Computed values

orthorhombic Rb2PdBrCl2I (Amm2, orthorhombic) was studied in HSE06, where its volume equals 37.3 Å³ per atom.

Within PET-OMat-S+D3(BJ) (machine-learned potential), gallium substituting for cadmium in monoclinic AgCdAlTe3 (Cm, monoclinic) (1 in 6) is found to have a substitution energy of 0.61 eV.

Within PBEsol, a two-dimensional crystal of Bi2Sb2Te3Se3 (remark: doubtful) is found to have a hole mass (harmonic mean over directions) of 0.276 m_e.

Palladium substituting for platinum in cubic MgScPtCu (F-43m, cubic) (1 in 8) was studied in PBEsol, where its density of states within about 0.4 eV of the Fermi level equals 0.570 states/eV per atom.

monoclinic In2Al5GaP6Sb2 (Cm, monoclinic) was studied in PET-OMAD-S (machine-learned potential), where its volume equals 23.6 Å³ per atom.

Within r2SCAN+rVV10, In2SnO5 (Cmcm) is found to have a volume of 14.0 Å³ per atom.

tetragonal Y2Pd2Al (P4/mbm, tetragonal) was studied in TASK, where its density of states within about 0.4 eV of the Fermi level equals 0.536 states/eV per atom.

Neutral interstitial helium in triclinic RbSnCl2I (P-1, triclinic) (30-atom cell, from the pure elements) was studied in r2SCAN, where its formation energy equals 0.18 eV.

Within MVS, tetragonal Pd2InAl(110) surface (P4/mmm, tetragonal) (17.3 Å film) is found to have a density of states within about 0.2 eV of the Fermi level of 0.322 states/eV per atom.

tetragonal SrAuCuGe2(100) surface (I-4m2, tetragonal) (10.9 Å film) was studied in mBEEF, where its work function equals 4.03 eV.

MnCo3 (I4/mmm) was studied in PBEsol+SOC (remark: doubtful), where its density of states within about 0.2 eV of the Fermi level equals 1.268 states/eV per atom, its largest spin moment on one atom equals 2.207 μB and its largest orbital moment on one atom, in size equals 0.043 μB. Experiment gives Co0.75Mn0.25 (alloy, Fm-3m) an ordered moment of 0.6 μB (for Co, average moment).

Within PBEsol, cubic IrRhZnAl (P-43m, cubic) is found to have a computed band gap of 0.00 eV.

cubic Ca4CdAg3 (Im-3m, cubic) was studied in MS-B86bl (remark: doubtful: it includes the strain energy of another functional's geometry), where its formation energy equals -0.28 eV per atom.

Within HSE06+D3, a sheet of In2TeSe (P63mc) (1 layer) (remark: doubtful) is found to have an electron affinity of 4.24 eV.

Within PBEsol, a neutral V vacancy in Nb2VWC3 (R3m) (28-atom cell) is found to have a density of states within about 0.4 eV of the Fermi level of 0.469 states/eV per atom.

monoclinic Ge3Cl8 (P2_1/c, monoclinic) was studied in r2SCAN+rVV10, where its computed band gap equals 2.05 eV.

Within PBEsol, orthorhombic UBC(100) surface (Cmcm, orthorhombic) (3.6 Å film) is found to have a density of states within about 0.2 eV of the Fermi level of 1.677 states/eV per atom.

Within TM, a two-dimensional crystal of trigonal HfSTe (P3m1, trigonal) (1 layer) (remark: doubtful: it includes the strain energy of another functional's geometry) is found to have a formation energy of -1.21 eV per atom.

Within r2SCAN+rVV10, lead substituting for thallium in rhombohedral Na2AgTlF6 (R3, rhombohedral) (1 in 4) is found to have a substitution energy of -0.78 eV.

Within r2SCAN, silicon substituting for arsenic (site 1 of 4) in monoclinic In7GaAs4Sb4 (Pm, monoclinic) (1 in 8) is found to have a substitution energy of 1.26 eV.

Within r2SCAN, alpha-Zn3P2 (P4_2/nmc, tetragonal) is found to have a lattice constant a of 8.036 Å and a lattice constant c of 11.32 Å. In experiments on Zn3P2 (P42/nmc), a = 8.097, c = 11.45 Å (tetragonal).

Within B1WC, cobalt substituting for zinc in zinc-blende ZnS (1 in 27) is found to have a net spin moment of the cell of 3 μB and a largest spin moment on one atom of 2.409 μB.

Within r2SCAN+SOC, trigonal Mg3Y2Au4 (P-3m1, trigonal) (remark: doubtful: it includes the strain energy of another functional's geometry) is found to have a formation energy of -0.72 eV per atom.

rhombohedral Au2AgZn(11-20) surface (R-3m, rhombohedral) (4.3 Å film) was studied in PBEsol, where its surface energy equals 1.18 J/m².